First-principles data

Li₂S₂ScSe₂Tl [No. 1], -2.25% uniaxial strain along [010], other dimensions held
functional: evGW0@r2SCAN
calculated smallest direct gap: 3.545 eV

AuCa₂Pd [No. 225], +1% biaxial strain in the (110) plane, other dimensions held
functional: r2SCAN
density of states within about 0.2 eV of the Fermi level: 0.457 states/eV per atom
mean Fermi velocity: 7.047 10⁵ m/s
energy relative to the unstrained cell: 1.855 meV/atom
mean in-plane stress, positive in tension: 1.242 GPa

MgTe [R-3m]
functional: r2SCAN+D3(BJ)
calculated band gap: 2.51 eV
lab value: MgTe (phase not stated): band gap 3.5 eV (approximate)

Ba₃Se₉SrTa₂ [No. 164]
functional: HSE06
electron effective mass: 0.29 m_e

AlTaTi₂ [No. 225]
functional: LAK
calculated band gap: 0.00 eV

Na2InYI6 [R3]
functional: r2SCAN
volume: 41.4 Å³/atom

antiperovskite Mn₄N
functional: mBEEF
volume: 12.5 Å³/atom
lab value: volume 11.57 Å³/atom (diffraction)

ClGaO [No. 59]
functional: SCAN+rVV10
volume: 15.9 Å³/atom

Br₆GeRbSb [No. 149], +2% uniaxial strain along [0001]
functional: optB88-vdW
remark: doubtful: it relaxed to a cell whose proportions differ from the given one's by over 8%
calculated smallest direct gap: 2.659 eV

MgHf2B6 [P6/mmm]
functional: PBEsol
volume: 9.6 Å³/atom

Sr2CaAlN3 [P4/mmm]
functional: BEEF-vdW
remark: without LO-TO splitting
highest zone-center phonon: 937 cm-1

CoCuSn₄ [No. 123]
functional: HSE06
calculated band gap: 0.00 eV

CaLuS₂ [No. 166]
functional: PBEsol
lowest optical phonon at the zone centre (negative if imaginary): 149.1 cm⁻¹
resistivity from phonons at 300 K (in the basal plane): 16.16 μΩ cm
resistivity from phonons at 300 K (along c): 21.39 μΩ cm
electron-phonon coupling constant λ: 0.315
electrons' mean free path at 300 K: 9.204 nm

AsGa₂In₂N₃ [No. 156]
functional: HSE06
volume: 16.0 Å³/atom

Ba₂Cl₂Te [No. 164]
functional: PET-OMat-S (machine-learned potential)
lowest optical phonon at the zone centre (negative if imaginary): 57.36 cm⁻¹
mean lattice thermal conductivity at 300 K: 1.858 W/(m K)
lattice thermal conductivity across the c axis at 300 K: 1.876 W/(m K)
lattice thermal conductivity along the c axis at 300 K: 1.822 W/(m K)
mean lattice thermal conductivity at 300 K with a single isotope of each element: 1.867 W/(m K)

CdS₄SeZn₄ [No. 160]
functional: TASK
hole mass (harmonic mean over directions): 0.559 m_e